η-Zr4Ru2N: calculated and measured properties

Lattice constant a: calculated: r²SCAN 12.37 Å; GGA-PBEsol 12.26 Å | experiment: 12.3 Å (powder, X-ray diffraction)